{"compound": "Ag1 Au1 Sn4", "space_group": "P4/mmm", "method": "r2SCAN", "cell length a [Å]": 4.748, "unit-cell edge length c [Å]": 6.773, "mass density [g cm⁻³]": 8.480, "nearest-neighbor distance averaged over all atoms [Å]": 2.910, "average bond length from Sn to its 4 closest atoms [Å]": 2.916}
{"compound": "F4 Rb2 Ta1", "space_group": "I4/mmm", "system": "in the unit cell of Rb2VF4", "method": "HISS", "calculated band gap [eV]": 0.00}
{"compound": "Ca2 Cd1 Se6 Zn3", "space_group": "P3m1", "method": "PBEsol", "ΔHf [eV per atom]": -0.93}
{"compound": "C1 Ge2 Si4 Sn1", "space_group": "Cm", "method": "BEEF-vdW", "ΔHf [eV per atom]": 0.27}
{"compound": "Au1 Ni1 Rh4", "space_group": "P4/mmm", "method": "LDA", "mean atomic volume [Å^3/atom]": 13.3}
{"compound": "Ba2 O6 Y1 Zr1", "space_group": "C2/m", "system": "+2.4% (001) biaxial strain, out-of-plane dimension fixed", "method": "PBEsol", "remark": "without LO-TO splitting", "ω_max(Γ) [cm^-1]": 675}
{"compound": "Ca2 Ga1 Si3", "space_group": "Pmm2", "method": "PET-OMAD-S (machine-learned potential)", "bulk elastic modulus [GPa]": 59}
{"compound": "Cs2NaRhCl6", "space_group": "Fm-3m", "method": "PBEsol0", "calculated lowest direct band-gap energy E_dir [eV]": 3.826}
{"compound": "As4 I1 K1 O6", "space_group": "P6/mmm", "measured": "volume = 18.45 Å³/atom (diffraction)", "method": "HSE06", "mean atomic volume [Å^3/atom]": 19.2}
{"compound": "BaYCu2Ge2", "space_group": "P-3m1", "method": "PET-OMat-S (machine-learned potential)", "C44 [GPa]": 28.35, "Voigt-Reuss-Hill Poisson ratio ν_VRH": 0.268, "vL (polycrystal) [km/s]": 4.172, "transverse acoustic velocity vT in polycrystalline form [km/s]": 2.350, "Debye temperature ΘD from the average sound velocity [K]": 275.8}
{"compound": "CdMoN2", "space_group": "P63mc", "method": "PET-OMat-S (machine-learned potential)", "lowest zone-center optical phonon frequency (negative if imaginary) [cm^-1]": 22.19}
{"compound": "Nb1 Ni2 Ti1 Zn2", "space_group": "P-3m1", "system": "uniaxial strain ∥ [1-100]: +1%", "method": "r2SCAN", "lowest zone-center optical phonon frequency (negative if imaginary) [cm^-1]": 103.2}
{"compound": "Cd2 Mg1 S4 Zn1", "space_group": "Pm", "method": "r2SCAN", "electron band mass [m₀]": 0.20}
{"compound": "hcp Co", "method": "r2SCAN", "remark": "without LO-TO splitting", "ω_max(Γ) [cm^-1]": 121}
{"compound": "N2 Si1 Zn1", "space_group": "I-42d", "method": "HSE06", "calculated band gap [eV]": 4.60}
{"compound": "ordered Zr0.5Ti1.5Ge", "space_group": "I4mm", "method": "HSE06", "ΔHf [eV per atom]": -0.69}
{"compound": "Nb1 O4 Y1", "space_group": "I41/amd", "method": "optPBE-vdW", "hole conductivity effective mass (directional harmonic mean) [m₀]": 2.114, "ΔE relative to I41/a [meV atom⁻¹]": 95.97}
{"compound": "Co1 Ge1 Mn2", "space_group": "F-43m", "system": "-3% (001) biaxial strain, out-of-plane dimension fixed", "method": "r2SCAN", "remark": "doubtful: the run may have ended in a false, metastable or unconverged electronic or spin state; without LO-TO splitting", "ω_max(Γ) [cm^-1]": 301}
{"compound": "F6 Li2 Ti1", "space_group": "P-31m", "method": "r2SCAN", "remark": "doubtful", "hole conductivity effective mass (directional harmonic mean) [m₀]": 2.188}
{"compound": "Cu3 Ni1 Sc4", "space_group": "P4/mmm", "method": "PET-OMat-S (machine-learned potential)", "ΔHf [eV per atom]": -0.33}
{"compound": "LuNbSi", "space_group": "P4/nmm", "method": "PET-OMat-S (machine-learned potential)", "polycrystalline shear modulus in the Voigt-Reuss-Hill approximation [GPa]": 28.36, "Hill Young's modulus EH [GPa]": 78.21, "C11 [GPa]": 123.8, "C12 [GPa]": 122.7, "C13 [GPa]": 72.86, "C33 [GPa]": 185.7}
{"compound": "NH4At", "space_group": "Imm2", "method": "r2SCAN", "hole conductivity effective mass (directional harmonic mean) [m₀]": 1.442}
{"compound": "Au1 Ga1 O8 Se2", "space_group": "C2/m", "method": "r2SCAN+D4", "total (electronic + ionic) dielectric constant": 6.6}
{"compound": "Cu4 Ti3", "space_group": "I4/mmm", "measured": "ordered moment = 0.17 μB (single crystal, for Ti, 5 K, single-crystal neutron diffraction)", "method": "AM05", "remark": "doubtful: the run may have ended in a false, metastable or unconverged electronic or spin state", "N(E) within ~0.2 eV of EF [states/eV per atom]": 0.601, "maximum local spin moment [Bohr magnetons]": 0.000}